Calculations on BaNiZnBr₆ in P312, trigonal with WC yield a calculated band gap of 1.06 eV.
Calculations on TaP in I41md with DFT (PBEsol) yield a calculated band gap of 0.00 eV. Experimentally, TaP (I41md) has a band gap of 0 eV (metallic, no gap).
With HSE06 hybrid DFT, we obtain for CsBeCl3 in Cmc21 a calculated band gap of 6.91 eV.
With HSE06 hybrid DFT, we obtain for InAl3As4 in Cm a calculated band gap of 1.96 eV.
With HSE06 hybrid DFT, we obtain for TaNiGe in P6̄m2, hexagonal a calculated band gap of 0.00 eV.
With WC, we obtain for TiNb₂Mo in Fm3̄m, cubic a calculated band gap of 0.00 eV.
Calculations on GaB4As4Sb in I-4 with HSE06 hybrid DFT yield a calculated band gap of 1.59 eV.
Calculations on Sc₂InN₃ in Immm, orthorhombic (+3% uniaxial deformation along [100], cell otherwise fixed) with GLLB-SC yield a calculated band gap of 2.82 eV.
Calculations on GaAlS₃ in Cc, monoclinic with evGW0@PBEsol yield a calculated band gap of 3.86 eV.
Calculations on MgRh5 in R32 (at 3 GPa) with HSE06 hybrid DFT yield a calculated band gap of 0.00 eV.
Calculations on KBiTe2 in R3m with DFT (PBEsol) yield a calculated band gap of 0.96 eV.
Calculations on ZnMoO₄ in P2/c, monoclinic with HSE06 hybrid DFT yield a calculated band gap of 3.74 eV. In experiments on it, the band gap is 3.22 eV (wolframite).
Calculations on AgSbSe₃ in Cmcm, orthorhombic with r2SCAN+D4+SOC yield a calculated band gap of 0.00 eV.
Calculations on YRu2GeSi in I4mm (+3% biaxial strain in the (001) plane, other dimensions held) with HSE06 hybrid DFT yield a calculated band gap of 0.00 eV.
With HSE06 hybrid DFT, we obtain for In₅GaSb₆ in P4̄m2, tetragonal a calculated band gap of 0.27 eV.
With r2SCAN+rVV10, we obtain for Cd₄S₃Te in Cm, monoclinic (uniaxial strain ε = -0.5% along [100]) a calculated band gap of 0.84 eV.
Calculations on Ag₆AsPS₈ in Pm, monoclinic with HSE06 hybrid DFT yield a calculated band gap of 1.82 eV.
With HSE06 hybrid DFT, we obtain for YInH6 in R-3m a calculated band gap of 0.00 eV.
Calculations on La2PdPtIn2Ga4 in C222 with HISS yield a calculated band gap of 0.00 eV.
With TASK, we obtain for Zn₂HgSTe₂ in Imm2, orthorhombic (in the unit cell of Cd₂HgSTe₂) a calculated band gap of 0.96 eV.
With MVS, we obtain for Ti3Te5Se in P31m a calculated band gap of 0.00 eV.
Calculations on GaAl2BAs4 in Amm2 with HSE06 hybrid DFT yield a calculated band gap of 1.11 eV.
Calculations on Hf₂Zr₃Rh in R3̄m, rhombohedral with sX-LDA yield a calculated band gap of 0.00 eV.
With DFT (PBEsol), we obtain for MoMn₃Ge₂C₂ in P3m1, trigonal a calculated band gap of 0.00 eV.
Calculations on ScPt₂Si₂ in I4/mmm, tetragonal (in the unit cell of ScNi₂Si₂) with WC yield a calculated band gap of 0.00 eV.
Calculations on Cu₂HgSnSe₂Te₂ in Fmm2, orthorhombic (uniaxial strain ε = -1% along [010]) with optB88-vdW yield a calculated band gap of 0.00 eV.
Calculations on HfRu₂Si in Fm3̄m, cubic with DFT-LDA yield a calculated band gap of 0.20 eV.
With HISS, we obtain for Zr₂CuAs₄ in P4̄m2, tetragonal (-0.75% equibiaxial strain in (001)) a calculated band gap of 0.00 eV.
Calculations on AlN with r2SCANh yield a calculated band gap of 5.65 eV. When it is measured, the band gap is 6.2 eV (adamantine, 300 K).
Calculations on MgCdHg₄Te₆ in P3m1, trigonal (+1.5% equibiaxial strain in (0001)) with r2SCAN meta-GGA yield a calculated band gap of 0.00 eV.
Calculations on YTiSe in P4/nmm, tetragonal with r2SCAN+SOC yield a calculated band gap of 0.00 eV.
Calculations on CaLa2TiO6 in R3 with HSE06 hybrid DFT yield a calculated band gap of 5.20 eV.